Formula & Symmetry & Case & experiment & Method & Remark & Result \\
\hline
trigonal Ga$_{3}$InN$_{3}$As & P3m1, #156 & - & - & GFN1-xTB (tight binding) & - & mean atomic volume 16.4 Å^3/atom \\
trigonal PdRb$_{2}$C$_{2}$ & P$\bar{3}$m1, #164 & on the lattice of K2PdC2 & - & hybrid DFT (HSE06) & - & calculated E$_{g}$ 2.60 eV \\
cubic SnZrBa$_{2}$O$_{6}$ & Fm$\bar{3}$m, #225 & - & BaZr0.5Sn0.5O3 (alloy, Pm-3m): band gap 4.2 eV (UV-vis diffuse reflectance at room temperature) & HSE06@PBE & - & calculated E$_{g}$ 6.07 eV \\
tetragonal Ga$_{6}$ZnSiN$_{8}$ & P$\bar{4}$2m, #111 & +1.2% shear strain between [110] and [001] & - & DFT (PBEsol) & doubtful & hole effective mass (harmonic mean over directions) 0.499 m_e \\
tetragonal Ag$_{2}$MgSiO$_{4}$ & I$\bar{4}$, #82 & - & - & DFT (PBEsol) & - & formation energy -1.80 eV/atom \\
rhombohedral TiCs$_{2}$Cl$_{3}$Br$_{3}$ & R3m, #160 & at 4.5 GPa & - & DFT (PBEsol) & without LO-TO splitting & top zone-centre optical mode 332 cm⁻¹ \\
Ga2PAs & Cm & -1.6% uniaxial strain along [001] & - & GLLB-SC & - & m$_{e}$* 0.17 m_e \\
hexagonal Cd$_{2}$MgS$_{3}$ & P6$_{3}$mc, #186 & - & - & DFT (PBEsol) & - & mean atomic volume 23.9 Å^3/atom \\
tetragonal Ti$_{2}$SnSrO$_{6}$ & P4/mmm, #123 & - & - & DFT (PBE) & - & mass density 5.384 g/cm^3; average nearest-neighbour interatomic distance 2.133 Å; length of lattice vector a 3.944 Å; cell length c 7.893 Å; mean distance d$_{avg}$ of the 6 nearest atoms from the Ti site 1.972 Å \\
monoclinic WNbS$_{4}$ & Cm, #8 & +2.4% uniaxial strain along [001], other dimensions held & - & GFN1-xTB (tight binding) & - & density of electronic states g(E) within roughly 0.2 eV on either side of the Fermi level 0.748 states/eV per atom; strain energy 4.440 meV per atom; axial stress under uniaxial loading (tensile positive) 3.394 GPa \\
trigonal Sn$_{2}$GeSeTe$_{2}$ & P$\bar{3}$m1, #164 & -0.5% biaxial strain in the (10-10) plane & - & PET-MAD-S 1.6 (machine-learned potential) & - & mean atomic volume 28.7 Å^3/atom \\
orthorhombic NiPd$_{3}$FeMn$_{3}$ & Imm2, #44 & +3% uniaxial strain along [100] & - & DFT (PBEsol) & not the ground state & total magnetic moment per atom 2.04 μ_B/atom \\
TaSn2S6 & P-3m1 & - & - & rVV10 & - & formation energy -0.67 eV/atom \\
trigonal VZrHfO$_{6}$ & P3m1, #156 & - & - & SevenNet-0 (machine-learned potential) & - & single-crystal elastic constant C44 124.2 GPa; Poisson's ratio (Hill) 0.335; v$_{L}$ (polycrystal) 6.666 km s⁻¹; polycrystalline transverse sound velocity 3.322 km s⁻¹; θ$_{D}$^el 507.0 K \\
hexagonal CuTi & P6$_{3}$/mmc, #194 & - & Cu0.5Ti0.5 (alloy, amorphous): Debye temperature 326 K (calorimetric, melt-spun ribbon, from low-temperature T^3 term, pulse calorimetry); CuTi (amorphous): Poisson's ratio 0.36 (293 K) & EAM (force field) & doubtful: it relaxed to a cell whose proportions differ from the given one's by over 8% & single-crystal elastic constant C44 35.73 GPa; Poisson's ratio (Hill) 0.353; v$_{L}$ (polycrystal) 4.727 km s⁻¹; polycrystalline transverse sound velocity 2.250 km s⁻¹; θ$_{D}$^el 305.3 K \\
orthorhombic MoCaO$_{3}$ & Cmcm, #63 & - & MoCaO3 (Pnma): volume 11.84 Å³/atom (diffraction) & DFT (PBEsol) & - & mean atomic volume 11.1 Å^3/atom \\
InGaP2 & Cm & - & - & PET-OMat-S (machine-learned potential) & - & mean atomic volume 23.6 Å^3/atom \\
InSbTe$_{3}$ & - & free-standing 2D crystal, -1% uniaxial strain along a shortest lattice vector & - & DFT (PBE) & doubtful: the cells may differ in a second way, such as a distortion that only some of them made, so their differences needn't come from the stated change & average nearest-neighbour interatomic distance 2.950 Å; z$_{max}$ − z$_{min}$ of the atomic positions 7.191 Å; shortest In–neighbor distance in the first coordination shell 2.877 Å; d$_{max}$ from In to its first coordination shell 3.753 Å; transverse in-plane strain ε$_{trans}$ 2.196 % \\
tetragonal MnHgTe$_{2}$ & P$\bar{4}$m2, #115 & - & - & PET-OMat-S (machine-learned potential) & not the ground state & polycrystalline shear modulus in the Voigt-Reuss-Hill approximation 11.82 GPa; Hill-averaged Young's modulus 31.97 GPa; single-crystal elastic constant C11 57.66 GPa; single-crystal elastic constant C12 20.54 GPa; single-crystal elastic constant C13 31.49 GPa; single-crystal elastic constant C33 41.91 GPa \\
rhombohedral GaSc$_{3}$O$_{6}$ & R3, #146 & - & - & DFT (PBEsol) & doubtful & hole effective mass (harmonic mean over directions) 1.255 m_e \\
trigonal VTa$_{3}$Se$_{8}$ & P3m1, #156 & - & - & HSEsol & - & total magnetic moment per atom 0.23 μ_B/atom \\
tetragonal TaLuO$_{4}$ & P$\bar{4}$m2, #115 & at 12 GPa & - & PET-OMat-S (machine-learned potential) & - & lowest ω$_{opt}$(Γ) (< 0 if imaginary) -102.6 cm⁻¹ \\
trigonal ordered Ga$_{0.5}$In$_{0.25}$Al$_{0.25}$P & P3m1, #156 & P3m1 order with 10% unlike pairs & - & DFT (PBEsol) & - & mass density 3.921 g/cm^3; average nearest-neighbour interatomic distance 2.381 Å; length of lattice vector a 3.915 Å; cell length c 25.85 Å \\
orthorhombic Ni$_{2}$Ge & Pnma, #62 & -1.5% biaxial strain in the (001) plane & - & DFT (PBE) & - & length of lattice vector a 5.079 Å; lattice constant b 3.778 Å; cell length c 7.386 Å; mass density 8.905 g/cm^3; average nearest-neighbour interatomic distance 2.380 Å; shortest Ni–neighbor distance in the first coordination shell 2.369 Å \\
trigonal ordered ZnSe$_{0.5}$Te$_{0.5}$ & P3m1, #156 & at 2 GPa & ZnSe0.5Te0.5 (alloy, F-43m) at ambient pressure: band gap 2.12 eV & PW91 & - & calculated E$_{g}$ (direct) 0.742 eV \\
monoclinic K$_{2}$S$_{2}$O$_{4}$ClF & Pm, #6 & -2% uniaxial strain along [100] & - & DFT (PBEsol) & - & length of lattice vector a 4.857 Å; lattice constant b 5.583 Å; cell length c 7.693 Å; mass density 2.165 g/cm^3; average nearest-neighbour interatomic distance 1.889 Å; shortest Cl–neighbor distance in the first coordination shell 2.528 Å \\
hexagonal InCuS$_{2}$ & P6$_{3}$/mmc, #194 & - & InCuS2 (I-42d): band gap 1.53 eV (bulk) & DFT (PBE) & - & calculated E$_{g}$ 0.78 eV \\
rhombohedral IrCoSr$_{3}$O$_{6}$ & R$\bar{3}$c, #167 & +1.5% biaxial strain in the (0001) plane & - & DFT (PBEsol) & - & strain perpendicular to the (0001) plane -0.851 % \\
monoclinic ordered InAl$_{0.5}$Ga$_{0.5}$O$_{3}$ & Cm, #8 & - & - & DFT (PBE) & - & m$_{e}$* 0.25 m_e \\
orthorhombic ZrSi$_{3}$Ge$_{4}$ & Amm2, #38 & - & - & LAK & doubtful: so small a gap may close between the k-points & calculated E$_{g}$ 0.06 eV \\
Ag2Nb4O11 & C2/m & - & - & DFT (PBEsol) & - & lowest ω$_{opt}$(Γ) (< 0 if imaginary) 55.54 cm⁻¹ \\
cubic Sc$_{3}$HfN$_{4}$ & Pm$\bar{3}$m, #221 & - & - & DFT (PBEsol) & without LO-TO splitting & top zone-centre optical mode 539 cm⁻¹ \\